Compound  Symmetry  Theory  Remark  ΔE_f [eV per atom]  lab value
Ta2LiNaO6  Amm2, orthorhombic  DFT (PBE)  -  -2.6  -
Cs2SiSe4  C2/m, monoclinic  DFT (PBE)  -  -1.0  -
Mo3Nb2Hf3N8  Pm, monoclinic  PET-OMat-S (machine-learned potential)  -  -0.9  -
β1-NiZn  P4/mmm  MS2  -  -0.2  -
RuGe2  Fm-3m, cubic  DFT (PBEsol)  -  0.0  -
ordered WS1.5Te0.5  Imm2, orthorhombic  optB88-vdW  doubtful: it includes the strain energy of another functional's geometry  -0.7  -
AlBNAs  P3m1, trigonal  LAK  -  -0.6  -
thallium tetrafluoroaluminate (TlAlF4)  C2/c, monoclinic  DFT (LDA)  -  -3.3  -
SnMgSeTe  P-6m2, hexagonal  MACE-MPA-0 (machine-learned potential)  doubtful: it includes the strain energy of another functional's geometry  -0.5  -
Ti2CO  R-3m, rhombohedral  MACE-MPA-0 (machine-learned potential)  -  -1.9  -
bismuth oxyselenide (Bi2O2Se)  I4/mmm, tetragonal  DFT (PBE)  -  -0.9  formation enthalpy = -437.7 kJ/mol (298 K, temperature dependence of measured decomposition pressure)
ordered Si0.5Sn0.5  R-3m, rhombohedral  SCAN  doubtful: it includes the strain energy of another functional's geometry  0.3  -
Ti3WO8  C2/m, monoclinic  DFT (PBEsol)  doubtful  -2.8  -
SnSi3Ge4  Amm2  DFT (PBE)  -  0.1  -
Sn3Ag2Au3Pd4  P-3m1, trigonal  PET-OMat-S (machine-learned potential)  -  -0.3  -
AlGaN2  P3m1  DFT (PBE)  -  -1.0  -